orthorhombic AgAu$_{4}$ [Immm, no. 71] by PBE → density of states within about 0.2 eV of the Fermi level 0.260 states/eV per atom
monoclinic ordered Ga$_{0.5}$Al$_{0.125}$In$_{0.375}$P [Pm, no. 6] by PBEsol → mean distance from Al to its 4 nearest neighbours 2.378 Å, mean distance from In to its 4 nearest neighbours 2.515 Å
monoclinic SnNbS$_{2}$Se$_{2}$ [Cm, no. 8], nanosheet, thickness of 2 layers by LDA → density of states within about 0.2 eV of the Fermi level 0.429 states/eV per atom
orthorhombic SnGeSi$_{4}$ [Imm2, no. 44] by LDA (remark: doubtful: it includes the strain energy of another functional's geometry) → energy of formation 0.1 eV/atom
CdZn2O3 [P3m1], (11-20) surface, 5.1 Å film by PBE → mean distance to the nearest neighbour 1.951 Å, distance between the film's outermost nuclei 3.717 Å, shortest distance between two atoms 1.873 Å
InF3 [R-3c], Ga substituting for In, 1 in 8 by rVV10 (remark: doubtful: it includes the strain energy of another functional's geometry) → substitution energy -0.3 eV
GaAlO3 [R32], Ge substituting for Ga, 12.5% Ge by PBEsol → lattice constant a 4.915 Å, lattice constant c 13.27 Å, mean distance from the doped site to its 6 nearest neighbours 2.072 Å, change in volume per atom 1.182 %
tetragonal TaS$_{4}$ [P4/mcc, no. 124] by PBEsol → energy of formation -0.7 eV/atom
Na2HgO2 [I4/mmm] by PBE → lattice constant a 3.467 Å, lattice constant c 13.48 Å, density 5.710 g/cm³, mean distance to the nearest neighbour 2.144 Å, shortest distance between two atoms 2.003 Å; vs lab value: a = 3.413, c = 13.3 Å (diffraction)
zincblende Sn$_{0.5}$Ge$_{0.5}$ by PBEsol (remark: doubtful) → density of states within about 0.2 eV of the Fermi level 0.047 states/eV per atom
CaHfIrZn [F-43m], neutral Ca-on-Zn antisite, 32-atom cell, from the pure elements by PET-MAD-S 1.6 (machine-learned potential) → defect formation energy 1.6 eV
cubic yttrium dialuminide (YAl$_{2}$) [Fd$\bar{3}$m, no. 227], Ga incorporated on the Al sublattice, 1-in-16 replacement by LDA (remark: doubtful) → density of states within about 0.4 eV of the Fermi level 0.512 states/eV per atom
hcp Co [P63/mmc] by PBEsol → lattice constant a 2.454 Å, lattice constant c 3.961 Å, density 9.472 g/cm³, mean distance to the nearest neighbour 2.435 Å, shortest distance between two atoms 2.435 Å; vs lab value: a = 2.507, c = 4.072 Å (hcp, 298 K), density 8.9 g/cm³ (hexagonal, 298 K)
(110) orthorhombic AuCoFe$_{2}$ surface [Pmmm, no. 47], 4.3 Å thick film by PBE → mean distance to the nearest neighbour 2.435 Å, distance between the film's outermost nuclei 2.767 Å, shortest distance between two atoms 2.344 Å
(11$\bar{2}$0) trigonal Cd$_{2}$AsCl surface [P3m1, no. 156], 9.0 Å thick film by RPBE (remark: doubtful: it includes the strain energy of another functional's geometry) → surface energy 0.1 J/m2
hexagonal ordered InSe$_{0.5}$S$_{0.5}$ [P6$_{3}$mc, no. 186], nanosheet, thickness of 3 layers by HSE06@PBE → calculated band gap 1.6 eV
(11$\bar{2}$0) hexagonal MoTaCN surface [P$\bar{6}$m2, no. 187], 5.8 Å thick film by PET-MAD-S 1.6 (machine-learned potential) → surface energy 2.6 J/m2
(11$\bar{2}$0) rhombohedral Al$_{2}$NP surface [R3m, no. 160], 3.4 Å thick film by HSE06 → ionization energy 6.5 eV
hafnium disulphide (HfS$_{2}$), nanosheet by PBEsol → ionization energy 6.4 eV
PtSSe [P3m1], neutral S vacancy (site 4 of 4), 36-atom cell by GFN1-xTB (tight binding) → density of states within about 0.4 eV of the Fermi level 0.358 states/eV per atom
NbSnS4 [P2/m], sheet, 1 layer by LDA → density of states within about 0.2 eV of the Fermi level 0.462 states/eV per atom
triclinic Sn$_{2}$Ge$_{4}$TeSe$_{5}$ [P1, no. 1] by PBEsol → energy of mixing from SnGe2Te3 and SnGe2Se3 in the Cm structure 4.524 meV/atom
trigonal indium(III) arsenide (InAs) [P3m1, no. 156], neutral In interstitial, 36-atom cell, As-rich growth conditions by PBEsol+D3 (remark: doubtful: it includes the strain energy of another functional's geometry) → defect formation energy 1.8 eV
MgF2 [Pa-3], (001) surface, 10.0 Å film by PET-OMAD-S (machine-learned potential) → surface energy 0.9 J/m2